Computed values

formula & symmetry & system & functional & volume [Å³/atom] & measured \\
\hline
tetragonal MgZrZn & P4/nmm & - & LDA & 18.5 & - \\
triclinic Sc₂Re₂BC₂ & P1 & - & PBEsol & 12.7 & - \\
rhombohedral Lu₂SiSe & R3̄m & - & HISS & 23.4 & - \\
monoclinic ScIn₂SiS₂ & C2/c & at 4 GPa & r2SCAN & 20.7 & - \\
tetragonal LaLiIn₅ & P4/mmm & - & r2SCAN+SOC & 25.4 & - \\
cubic K₂TaBr₆ & Fm3̄m & -1.5% (001) biaxial strain & r2SCAN & 31.5 & - \\
monoclinic IrGe & C2/m & - & rVV10 & 16.9 & IrGe (Pnma): volume 15.37 Å³/atom (diffraction) \\
cesium silver bismuth bromide double perovskite & - & - & PBEsol & 35.0 & - \\
Au6In5Bi & R32 & +1.5% uniaxial strain along [1-100] & r2SCAN & 23.0 & - \\
orthorhombic Ta₃B₄ & Immm & - & PET-OMat-S (machine-learned potential) & 10.4 & volume 10.30 Å³/atom (diffraction) \\
Ni12InSi3 & P4/mmm & - & PBEsol & 10.9 & - \\
monoclinic LaSc₃As₄Se₄ & Pm & +0.75% (010) biaxial strain & PET-MAD-S 1.6 (machine-learned potential) & 21.8 & - \\
In3As2Sb & Immm & +2% biaxial strain in the (001) plane & r2SCAN & 25.3 & - \\
trigonal CuScSe₂ & P3m1 & - & PBEsol+U & 20.4 & - \\
tetragonal Sr₂Cu₂HgO₂Se₂ & I4/mmm & - & PBEsol & 18.4 & - \\
rhombohedral Mg₃Al₂S₅Se & R3 & - & r2SCAN & 23.4 & - \\